Computed values

Be2AlCN (P63/mmc, hexagonal) was studied in r2SCAN, where its net moment equals 0.00 μB/atom.

threefold-coordinated oxygen vacancy adjacent to Y in HfO2 at Δμ(O) = −3.9 eV was studied in VASP (PBEsol, Makov-Payne), where its optical depth of the first electron equals 2.32 eV, its correlation energy U equals 0.713 eV and its binding energy equals 0.765 eV.

Within HSE06, SnCO3 (R-3c, rhombohedral) is found to have a computed least direct gap of 4.27 eV.

Within our DFT code (LDA, rigid bands), H|Ge2Si2Ge2|H at +0.35% strain with 15×10¹² electrons per cm² is found to have a Stark shift of the gap of -81 meV.

La2N (R-3m) was studied in r2SCAN, where its volume equals 26.6 Å³/atom.

Within PBE, the (11-20) surface plane of BaTaSe3 (P63/mmc, hexagonal) is found to have a surface energy of 0.19 J/m2.

NaCl-type GdN was studied in r2SCAN, where its largest atomic moment equals 6.93 μB, its magnetisation equals 2.65 T, its size of the spin polarisation at Fermi level equals 100 % and its lead of parallel spins over the best other order equals 10 meV per magnetic atom. Experimentally, GdN (Fm-3m) has a saturation moment per atom of 3.3 μB (0 K). Experimentally, GdN (Fm-3m) has an ordered moment of 7 μB (film, 79.4 nm, for Gd, SQUID saturation magnetisation).

Cu5In2Al3O10 (P-1) (gap: HSE06, wavelength: 589, thickness: 500) was studied in r²SCAN with independent particles and HSE06's gap, where its spread of the onset of absorption between polarisations equals 0.16 eV, its absorption coefficient at 589 nm equals 0.00 per μm, its limiting solar efficiency of a film 500 nm thick equals 0.3 %, its electronic permittivity by independent particles equals 4.51 and its Abbe number equals 16.5.

Within r2SCAN, CsPt2Au (R-3m) is found to have a net moment of 0.00 μB/atom.

beryllium-doped GaAs with a dopant concentration of 10^17.23 cm⁻³, annealed at 550 °C after growth at 650 °C, an anion share of 0.57 and a hydrogen partial pressure of 10^−1 bar was studied in VASP (PBEsol) (remark: in holes, at the solubility limit), where its log10 of the doping limit per cm³ equals 20.61.

Within PBE, the (010) surface plane of Ca3Al2Ge2 (Immm, orthorhombic) is found to have a work function of 2.24 eV.

a 20 µm thick 2H-BAs layer with a doping concentration of 3.7 × 10¹⁵ cm⁻³ was studied in Quantum ESPRESSO (PBE) (remark: an upper limit), where its log10 of the tunnelling current at breakdown equals -20 A/cm².

Within r2SCAN, BaNi2Si2 (I4/mmm) is found to have a computed band gap of 0.00 eV.

The (0001) surface plane of Pt3Pb2 (P-3m1, trigonal) was studied in r²SCAN+rVV10, where its work function equals 4.01 eV.

Within r2SCAN, SiC: 4H-SiC with 2 N and 1 H added, and 3 C removed, in charge state +1, structure b4c2d2 is found to have an energy from the start of -0.62 eV.

The (001) surface of zavaritskite (BiOF) (P4/nmm) (atoms: as cut) was studied in HSE06, with the vacuum from r²SCAN+rVV10, where its ionisation energy by HSE06 equals 7.82 eV and its electron affinity by HSE06 equals 3.29 eV.

Within r²SCAN+rVV10, the (111) surface plane of cubic Ca2Si is found to have a surface energy of 0.63 J/m2.

CH3|Si3|F at +1% strain with 18×10¹² holes per cm² was studied in our DFT code (LDA, rigid bands), where its Stark shift of the gap equals -48 meV, its gate voltage equals -0.807 V and its capacitance-equivalent thickness equals 1.69 nm.

K2CuRhCl6 (C2/m) was studied in rev-vdW-DF2, where its energy above competing phases equals 27 meV/atom.

Within r²SCAN+rVV10, CaHfS3 (Pnma) is found to have a density of 4.84 g/cm³, an energy above competing phases of 19 meV/atom and a cohesive energy of 5.69 eV/atom.

Within r2SCAN, PbFCl-type LaSF is found to have an electronic permittivity by r2SCAN of 5.22.

VP (Fm-3m, cubic) was studied in r²SCAN+rVV10, where its density equals 4.69 g/cm³ and its cohesive energy equals 4.86 eV/atom. In the lab, VP (hexagonal, P63/mmc) shows a density of 4.7 g/cm³.

Within r²SCAN+rVV10, K2TiTeO6 (Fm-3m, cubic) is found to have a net moment of 0.00 μB/atom.

The (101) surface of La3Mg3Ni2Au (Pnma) (no spin) was studied in r2SCAN, where its surface energy equals 0.93 J/m2.

Ca2H3Br (P-3m1) (face: (0 0 1)) was studied in r²SCAN, with faces that a learned potential relaxed and DFT didn't, where its formation energy of a 5 nm particle, from slabs that a learned potential relaxed and DFT didn't equals -1.026 eV per atom.

Within PBE, IrSi (Cmcm) is found to have a density of 13.29 g/cm³, a cohesive energy of 6.15 eV/atom and a states at Fermi level of 0.45 per eV per atom. Experimentally, IrSi (Pnma) has a density of 13.1 g/cm³.

Mo2GaC MAX phase was studied in PBE, where its volume equals 13.4 Å³/atom.

Within HSE06, Mg2PoSe (I-42d, tetragonal) is found to have a computed least direct gap of 2.33 eV.

The (103) surface plane of SrRh2P2 (I4/mmm, tetragonal) was studied in PBE, where its surface energy equals 0.70 J/m2.

a dilute solid solution of antimony in rhodium held at 350 °C and +0.5 GPa was studied in VASP (PBE) (remark: positive pressure is hydrostatic tension), where its solute-vacancy binding energy equals 0.345 eV, its solute's relaxation volume equals 5.92 Å³, its attempt frequency equals 2.38 THz and its log10 of the solute's D in cm²/s equals -24.86.

InOF (R-3m, rhombohedral) was studied in r²SCAN+rVV10, where its volume equals 12.9 Å³/atom. Experiment gives InOF (Fddd) a volume of 12.48 Å³/atom (diffraction).

K2NaP (P63/mmc, hexagonal) was studied in r²SCAN+rVV10, where its net moment equals 0.00 μB/atom.